DFT results

r2SCAN with HSE06 band edges gives the point defect H$_\text{i}$ in stibiocolumbite (NbSbO$_{4}$) a transition level above valence band (+1/-1) of 2.99 eV and a transition level below conduction band (+1/-1) of 0.73 eV.
r2SCAN+rVV10 predicts that a (102)-oriented surface of BaMgBiF in #129 (top layer MgF, then Bi, from the bulk band edges) has an electron affinity of 2.38 eV.
r²SCAN predicts that monoclinic InVO$_{4}$ in #12 has an energy of formation of -2.26 eV/atom.
r2SCAN+rVV10 predicts that a (0001)-oriented surface of ordered WSe$_{1.5}$S$_{0.5}$ in #187 (top layer Se, then W, Se, Se, W, Se and Se, from the bulk band edges) has an electron affinity of 4.48 eV.
r²SCAN predicts that the (01-12) surface of Mn2AlCr3Se8 in R-3m (ending in half a plane of Mn over 2 Se and 2 Cr, from the bulk band edges) has an ionization energy of 5.71 eV.
r²SCAN predicts that a (001)-oriented surface of LaPt$_{2}$B$_{2}$C in #139 (top layer half a layer of Pt, then B) has a work function of 4.40 eV.
r2SCAN+rVV10 gives the (010) surface of Ba5CaTe6 in C2/m (ending in 2 Ba over 2 Te, from the bulk band edges) an ionization energy of 4.34 eV.
r2SCAN+rVV10 gives a (20$\bar{1}$)-oriented surface of Ge$_{2}$Sb$_{2}$Te$_{5}$ in #8 (top layer Te, then Sb) a work function of 4.79 eV. When Ge2Sb2Te5 (metastable rock salt, Fm-3m) is measured, the work function is 5.1 eV (film, (111) face, laser photoemission).